| Crystal | Symmetry | System | Theory | Remark | Result | measured |
|---|---|---|---|---|---|---|
| Cl6In2KY | R3 | Sr_Y center, 1 of 4 replaced | HSE06 | - | calculated widest gap near the Fermi level 2.644 eV; calculated gap between filled and empty levels 1.057 eV; net spin moment of the cell 1 μB; largest spin moment on one atom 0.370 μB | - |
| F8Ni2SrZn | Cmmm | (010) facet, t_film = 10.5 Å | PBEsol+DMFT | - | largest lasting moment of a d shell in the paramagnet 1.940 μB; largest instantaneous moment of a d shell 1.956 μB | - |
| InGa5PAs5 | Cm | - | PET-OMat-S (machine-learned potential) | - | bulk modulus 58 GPa | - |
| CaCu2Ge2Y | P-3m1 | - | PET-OMAD-S (machine-learned potential) | - | lowest optical phonon at the zone centre (negative if imaginary) 30.51 cm⁻¹ | - |
| PbS2Sn | C2/m | (010) facet, t_film = 16.4 Å | MACE-MPA-0 (machine-learned potential) | doubtful: the cells may differ in a second way, such as a distortion that only some of them made, so their differences needn't come from the stated change | surface energy 0.2 J/m2 | - |
| As2Sb2TiZr3 | P3m1 | - | r2SCAN | - | density of states within about 0.4 eV of the Fermi level 0.369 states/eV per atom | - |
| Mo2Se3S | P-1 | - | r2SCAN+SOC | doubtful: it includes the strain energy of another functional's geometry | energy of formation -0.7 eV/atom | - |
| chalcopyrite AgInTe2 | - | Mo_Ag center, 25% Mo doping | LDA | - | calculated gap between filled and empty levels 0.000 eV | - |
| Ag2Zr | I4/mmm | (100) facet, t_film = 8.8 Å | LDA | - | calculated band gap 0.0 eV | - |
| F6MnTi | Fm-3m | O_F center, 1 of 24 replaced | HSE06 | - | calculated widest gap near the Fermi level 2.375 eV; calculated gap between filled and empty levels 2.375 eV; net spin moment of the cell 19 μB; largest spin moment on one atom 4.458 μB | - |
| BaNi3 | P6_3/mmc | La_Ba center, 1 of 8 replaced | r2SCAN | - | lattice constant a 4.089 Å; lattice constant c 10.46 Å; mean distance from the doped site to its 2 nearest neighbours 2.621 Å; change in volume per atom -1.418 % | - |
| BaPt2Zn2 | I4/mmm | K_Ba center, 1 of 5 replaced | PET-OMat-S (machine-learned potential) | - | substitution energy 1.6 eV | - |
| Ag4Al3Co | Pmm2 | Fe_Co center, 1 of 4 replaced | r2SCAN | - | density of states within about 0.4 eV of the Fermi level 0.395 states/eV per atom; spin polarisation near the Fermi level -2.53 %; net spin moment of the cell 2.57 μB; largest spin moment on one atom 2.951 μB | - |
| Cs3H5Pd | P4/mbm | - | r2SCAN | - | lattice constant a 8.145 Å; lattice constant c 6.318 Å | - |
| La2PdGa10 | I4/mmm | - | PBEsol | - | energy of formation -0.6 eV/atom | - |
| MoCuAl4 | P4/mmm | - | PBEsol | - | density of states within about 0.4 eV of the Fermi level 0.502 states/eV per atom | - |
| N2Pt | Pa-3 | Mo_Pt center, 1 of 16 replaced | PBEsol+SOC | doubtful: the moment doesn't fit the electron count, so bands are partly filled on this k-mesh | net spin moment of the cell 2.387 μB; largest spin moment on one atom 1.892 μB; largest orbital moment on one atom, in size 0.042 μB | - |
| Cl2IRbSn | P-1 | - | LDA | doubtful | mean electron mass 0.28 m_e | - |
| Hf5Se4 | I4/m | Br_Se center, 1 of 12 replaced | r2SCAN | - | density of states within about 0.4 eV of the Fermi level 0.437 states/eV per atom | - |
| O8Sr2Ti3 | C2/m | Ta_Ti center (site 2 of 2), 1 of 6 replaced | RS-DDH | - | calculated widest gap near the Fermi level 3.314 eV; calculated gap between filled and empty levels 1.085 eV; net spin moment of the cell 1 μB; largest spin moment on one atom 0.683 μB | - |
| CoF6Os | R-3 | (11-20) facet, t_film = 10.4 Å | r2SCAN | - | electron affinity 6.3 eV | - |
| Ge2PtTi6 | P-62m | Ti_Ge^× center, 27-atom cell, μi = μi(pure element) | HSE06 | doubtful: it includes the strain energy of another functional's geometry | defect formation energy 2.3 eV | - |
| Al8Cr | I4/mmm | - | PBEsol+DMFT | - | largest lasting moment of a d shell in the paramagnet 2.613 μB; largest instantaneous moment of a d shell 3.097 μB | - |
| Na2O4PTl | I-42m | F_O center, 1 of 16 replaced | HSE06 | doubtful: it includes the strain energy of another functional's geometry | substitution energy 1.8 eV | - |
| rhombohedral Al4C3 | - | Na_Al center (1-fold site), 2.78% Na doping | r2SCAN+D3(BJ) | doubtful: the moment doesn't fit the electron count, so bands are partly filled on this k-mesh | calculated widest gap near the Fermi level 1.468 eV; calculated gap between filled and empty levels 0.000 eV | undoped Al4C3 (R-3m): band gap 2.3 eV (single crystal, optical absorption) |
| Co4FeGa5 | P4/mmm | (101) facet, t_film = 11.1 Å | N12 | - | density of states within about 0.2 eV of the Fermi level 0.716 states/eV per atom; spin polarisation near the Fermi level -17.25 %; largest spin moment on one atom 1.900 μB | - |
| Mg2Zn5S7 | R3m | neutral S vacancy (site 3 of 7), 42-atom cell | r2SCAN | - | mean outward shift of the defect site's first shell of neighbours -0.182 Å; largest shift of a host atom 0.719 Å | - |
| BaCd | - | (110) thin film, roughly 9 Å in thickness, outermost Ba sites occupied by Sr | LDA | - | work function 3.1 eV | - |
| AuBaMgZn | R3m | V_Mg^× center, 32-atom cell, μi = μi(pure element) | r2SCAN | - | defect formation energy 1.0 eV | - |
| Pb7Se5Te2 | C2/m | V_Pb^× center (site 4 of 4), 42-atom cell, μi = μi(pure element) | optPBE-vdW | doubtful: it includes the strain energy of another functional's geometry | defect formation energy 2.1 eV | - |
| As4B5Ga3In4P8 | C2 | - | PET-OMat-S (machine-learned potential) | - | volume 19 Å³/atom | - |
| Pb8SSe3Te4 | R-3m | neutral H interstitial, 32-atom cell, from the pure elements | PBEsol | - | defect formation energy 1.0 eV | - |